{"formula": "(C₂H₆)(CH₄)(HCl)₂(PCl₂F)", "sg": "P1, #1", "case": "gap: G0W0", "xc": "the Bethe-Salpeter equation (on r²SCAN's bands)", "BSE binding energy of the lowest singlet exciton [eV]": 2.766, "energy of the first bright exciton relative to the lowest singlet exciton [meV]": 0.000, "energy spacing from the lowest singlet exciton (S1) to the first nondark one [meV]": 0.000, "total oscillator strength per unit volume of the lowest-energy bright exciton [per nm³]": 0.40, "oscillator strength of the first bright exciton along its strongest polarization direction [per nm³]": 1.2, "exciton singlet–triplet splitting [meV]": 1409.1}
{"formula": "(B₄P₅H₂₀)(BF₄)", "sg": "P1, #1", "xc": "the Bethe-Salpeter equation (on r²SCAN's bands)", "BSE binding energy of the lowest singlet exciton [eV]": 1.732, "energy of the first bright exciton relative to the lowest singlet exciton [meV]": 0.000, "energy spacing from the lowest singlet exciton (S1) to the first nondark one [meV]": 0.000, "total oscillator strength per unit volume of the lowest-energy bright exciton [per nm³]": 5.45, "oscillator strength of the first bright exciton along its strongest polarization direction [per nm³]": 16.4, "exciton singlet–triplet splitting [meV]": 506.0}
{"formula": "Ca₂HBr₂F", "sg": "P4₂/nmc, #137", "xc": "the Bethe-Salpeter equation (on r²SCAN's bands)", "BSE binding energy of the lowest singlet exciton [eV]": 0.755, "energy of the first bright exciton relative to the lowest singlet exciton [meV]": 0.000, "energy spacing from the lowest singlet exciton (S1) to the first nondark one [meV]": 0.000, "total oscillator strength per unit volume of the lowest-energy bright exciton [per nm³]": 3.94, "oscillator strength of the first bright exciton along its strongest polarization direction [per nm³]": 11.8, "exciton singlet–triplet splitting [meV]": 404.5}
{"formula": "Sr₃In₂O₆", "sg": "I4/mmm, #139", "case": "gap: G0W0", "xc": "the Bethe-Salpeter equation (on r²SCAN's bands)", "BSE binding energy of the lowest singlet exciton [eV]": 0.292, "offset of the lowest optically bright exciton above S1 [meV]": 0.000, "energy spacing from the lowest singlet exciton (S1) to the first nondark one [meV]": 0.000, "total oscillator strength per unit volume of the lowest-energy bright exciton [per nm³]": 0.30, "oscillator strength of the first bright exciton along its strongest polarization direction [per nm³]": 0.9, "exciton singlet–triplet splitting [meV]": 45.3}
{"formula": "PN₂H", "sg": "P2₁2₁2₁, #19", "xc": "the Bethe-Salpeter equation (on r²SCAN's bands)", "BSE binding energy of the lowest singlet exciton [eV]": 0.602, "energy of the first bright exciton relative to the lowest singlet exciton [meV]": 0.000, "energy spacing from the lowest singlet exciton (S1) to the first nondark one [meV]": 0.000, "total oscillator strength per unit volume of the lowest-energy bright exciton [per nm³]": 1.90, "oscillator strength of the first bright exciton along its strongest polarization direction [per nm³]": 5.7}
{"formula": "Ca₃YCoHf₅Ti₆O₂₈", "sg": "P1, #1", "xc": "the Bethe-Salpeter equation (on r²SCAN's bands)", "BSE binding energy of the lowest singlet exciton [eV]": 1.702, "energy spacing from the lowest singlet exciton (S1) to the first nondark one [meV]": 93, "exciton singlet–triplet splitting [meV]": 649.6}
{"formula": "Ti(TeO₃)₂", "sg": "P2₁/c, #14", "case": "gap: G0W0", "xc": "the Bethe-Salpeter equation (on r²SCAN's bands)", "BSE binding energy of the lowest singlet exciton [eV]": 1.214, "energy of the first bright exciton relative to the lowest singlet exciton [meV]": 175, "energy spacing from the lowest singlet exciton (S1) to the first nondark one [meV]": 154, "total oscillator strength per unit volume of the lowest-energy bright exciton [per nm³]": 0.28, "oscillator strength of the first bright exciton along its strongest polarization direction [per nm³]": 0.9, "exciton singlet–triplet splitting [meV]": 79.2}
{"formula": "H₂O", "sg": "C222₁, #20", "xc": "the Bethe-Salpeter equation (on r²SCAN's bands)", "BSE binding energy of the lowest singlet exciton [eV]": 1.590, "exciton singlet–triplet splitting [meV]": 188.4, "oscillator strength of the first bright exciton along its strongest polarization direction [per nm³]": 0.6, "total oscillator strength per unit volume of the lowest-energy bright exciton [per nm³]": 0.19, "energy spacing from the lowest singlet exciton (S1) to the first nondark one [meV]": 0.000, "energy of the first bright exciton relative to the lowest singlet exciton [meV]": 0.000}
{"formula": "KAuS", "sg": "Pnma", "xc": "the Bethe-Salpeter equation (on r²SCAN's bands)", "BSE binding energy of the lowest singlet exciton [eV]": 0.639, "energy of the first bright exciton relative to the lowest singlet exciton [meV]": 67, "energy spacing from the lowest singlet exciton (S1) to the first nondark one [meV]": 67, "total oscillator strength per unit volume of the lowest-energy bright exciton [per nm³]": 3.76, "oscillator strength of the first bright exciton along its strongest polarization direction [per nm³]": 11.3, "exciton singlet–triplet splitting [meV]": 72.8}
{"formula": "B₂P₂H₁₀", "sg": "P1, #1", "xc": "the Bethe-Salpeter equation (on r²SCAN's bands)", "BSE binding energy of the lowest singlet exciton [eV]": 1.308, "energy of the first bright exciton relative to the lowest singlet exciton [meV]": 0.000, "energy spacing from the lowest singlet exciton (S1) to the first nondark one [meV]": 0.000, "total oscillator strength per unit volume of the lowest-energy bright exciton [per nm³]": 5.63, "oscillator strength of the first bright exciton along its strongest polarization direction [per nm³]": 16.9, "exciton singlet–triplet splitting [meV]": 554.4}
{"formula": "InPF₆", "sg": "R-3, #148", "case": "gap: G0W0", "xc": "the Bethe-Salpeter equation (on r²SCAN's bands)", "BSE binding energy of the lowest singlet exciton [eV]": 1.396, "energy of the first bright exciton relative to the lowest singlet exciton [meV]": 0.000, "energy spacing from the lowest singlet exciton (S1) to the first nondark one [meV]": 0.000, "total oscillator strength per unit volume of the lowest-energy bright exciton [per nm³]": 12.32, "oscillator strength of the first bright exciton along its strongest polarization direction [per nm³]": 18.5, "exciton singlet–triplet splitting [meV]": 2130.6}
{"formula": "SiO(SeO3)", "sg": "C2/m", "xc": "the Bethe-Salpeter equation (on r²SCAN's bands)", "BSE binding energy of the lowest singlet exciton [eV]": 2.159, "exciton singlet–triplet splitting [meV]": 749.1, "oscillator strength of the first bright exciton along its strongest polarization direction [per nm³]": 2.3, "total oscillator strength per unit volume of the lowest-energy bright exciton [per nm³]": 0.76, "energy spacing from the lowest singlet exciton (S1) to the first nondark one [meV]": 91, "energy of the first bright exciton relative to the lowest singlet exciton [meV]": 91}
{"formula": "(C₂H₆)(CH₄)(HCl)₂(PBrF₂)", "sg": "P1, #1", "case": "gap: G0W0", "xc": "the Bethe-Salpeter equation (on r²SCAN's bands)", "BSE binding energy of the lowest singlet exciton [eV]": 3.025, "energy spacing from the lowest singlet exciton (S1) to the first nondark one [meV]": 0.000, "exciton singlet–triplet splitting [meV]": 1581.0}
{"formula": "LiSiC2", "sg": "I-4m2", "case": "gap: G0W0", "xc": "the Bethe-Salpeter equation (on r²SCAN's bands)", "BSE binding energy of the lowest singlet exciton [eV]": 0.600, "energy of the first bright exciton relative to the lowest singlet exciton [meV]": 250, "energy spacing from the lowest singlet exciton (S1) to the first nondark one [meV]": 250, "total oscillator strength per unit volume of the lowest-energy bright exciton [per nm³]": 0.10, "oscillator strength of the first bright exciton along its strongest polarization direction [per nm³]": 0.3, "exciton singlet–triplet splitting [meV]": 65.1}
{"formula": "downeyite (SeO₂)", "xc": "the Bethe-Salpeter equation (on r²SCAN's bands)", "BSE binding energy of the lowest singlet exciton [eV]": 1.147, "energy of the first bright exciton relative to the lowest singlet exciton [meV]": 16, "energy spacing from the lowest singlet exciton (S1) to the first nondark one [meV]": 16, "total oscillator strength per unit volume of the lowest-energy bright exciton [per nm³]": 3.80, "oscillator strength of the first bright exciton along its strongest polarization direction [per nm³]": 11.4, "exciton singlet–triplet splitting [meV]": 638.0}
{"formula": "delafossite CuScO₂", "sg": "R-3m, #166", "xc": "the Bethe-Salpeter equation (on r²SCAN's bands)", "BSE binding energy of the lowest singlet exciton [eV]": 0.280, "energy of the first bright exciton relative to the lowest singlet exciton [meV]": 0.000, "energy spacing from the lowest singlet exciton (S1) to the first nondark one [meV]": 0.000, "total oscillator strength per unit volume of the lowest-energy bright exciton [per nm³]": 3.68, "oscillator strength of the first bright exciton along its strongest polarization direction [per nm³]": 5.5, "experimental value": "exciton binding = 0.38 eV (the top of a reported range from 0.3 eV)"}
{"formula": "Cs₂HfGe₂O₆", "sg": "R-3m, #166", "xc": "the Bethe-Salpeter equation (on r²SCAN's bands)", "BSE binding energy of the lowest singlet exciton [eV]": 0.391, "energy of the first bright exciton relative to the lowest singlet exciton [meV]": 0.000, "energy spacing from the lowest singlet exciton (S1) to the first nondark one [meV]": 0.000}
{"formula": "BeI2", "sg": "Ibam", "xc": "the Bethe-Salpeter equation (on r²SCAN's bands)", "BSE binding energy of the lowest singlet exciton [eV]": 0.651, "energy of the first bright exciton relative to the lowest singlet exciton [meV]": 415, "energy spacing from the lowest singlet exciton (S1) to the first nondark one [meV]": 0.000, "total oscillator strength per unit volume of the lowest-energy bright exciton [per nm³]": 0.27, "oscillator strength of the first bright exciton along its strongest polarization direction [per nm³]": 0.8}
{"formula": "(Se₄)(SO₃F)₂", "sg": "P-1, #2", "xc": "the Bethe-Salpeter equation (on r²SCAN's bands)", "BSE binding energy of the lowest singlet exciton [eV]": 0.754, "energy of the first bright exciton relative to the lowest singlet exciton [meV]": 0.000, "energy spacing from the lowest singlet exciton (S1) to the first nondark one [meV]": 0.000, "total oscillator strength per unit volume of the lowest-energy bright exciton [per nm³]": 0.97, "oscillator strength of the first bright exciton along its strongest polarization direction [per nm³]": 2.9, "exciton singlet–triplet splitting [meV]": 857.9}
{"formula": "(Te₂S₂)(SO₃F)₂", "sg": "P-1, #2", "xc": "the Bethe-Salpeter equation (on r²SCAN's bands)", "BSE binding energy of the lowest singlet exciton [eV]": 0.851, "energy of the first bright exciton relative to the lowest singlet exciton [meV]": 0.000, "energy spacing from the lowest singlet exciton (S1) to the first nondark one [meV]": 0.000, "total oscillator strength per unit volume of the lowest-energy bright exciton [per nm³]": 0.62, "oscillator strength of the first bright exciton along its strongest polarization direction [per nm³]": 1.9, "exciton singlet–triplet splitting [meV]": 1497.9}
{"formula": "BaPdAs₂O₇", "sg": "C2/m, #12", "xc": "the Bethe-Salpeter equation (on r²SCAN's bands)", "BSE binding energy of the lowest singlet exciton [eV]": 2.256, "energy of the first bright exciton relative to the lowest singlet exciton [meV]": 2091, "energy spacing from the lowest singlet exciton (S1) to the first nondark one [meV]": 2091, "total oscillator strength per unit volume of the lowest-energy bright exciton [per nm³]": 0.28, "oscillator strength of the first bright exciton along its strongest polarization direction [per nm³]": 0.8, "exciton singlet–triplet splitting [meV]": 883.5}
{"formula": "NaWO2N", "sg": "C2/c", "case": "gap: G0W0", "xc": "the Bethe-Salpeter equation (on r²SCAN's bands)", "BSE binding energy of the lowest singlet exciton [eV]": 1.286, "energy of the first bright exciton relative to the lowest singlet exciton [meV]": 0.000, "energy spacing from the lowest singlet exciton (S1) to the first nondark one [meV]": 0.000, "total oscillator strength per unit volume of the lowest-energy bright exciton [per nm³]": 6.76, "oscillator strength of the first bright exciton along its strongest polarization direction [per nm³]": 20.3, "exciton singlet–triplet splitting [meV]": 255.1}
{"formula": "Cs₂S₂O₅", "sg": "P2₁/m, #11", "xc": "the Bethe-Salpeter equation (on r²SCAN's bands)", "BSE binding energy of the lowest singlet exciton [eV]": 1.800, "energy of the first bright exciton relative to the lowest singlet exciton [meV]": 59, "energy spacing from the lowest singlet exciton (S1) to the first nondark one [meV]": 59, "total oscillator strength per unit volume of the lowest-energy bright exciton [per nm³]": 1.05, "oscillator strength of the first bright exciton along its strongest polarization direction [per nm³]": 3.2, "exciton singlet–triplet splitting [meV]": 1528.8}
{"formula": "Y2Ge2O7", "sg": "P43212", "xc": "the Bethe-Salpeter equation (on r²SCAN's bands)", "BSE binding energy of the lowest singlet exciton [eV]": 0.565, "exciton singlet–triplet splitting [meV]": 152.5, "oscillator strength of the first bright exciton along its strongest polarization direction [per nm³]": 2.6, "total oscillator strength per unit volume of the lowest-energy bright exciton [per nm³]": 0.87, "energy spacing from the lowest singlet exciton (S1) to the first nondark one [meV]": 0.000, "energy of the first bright exciton relative to the lowest singlet exciton [meV]": 0.000}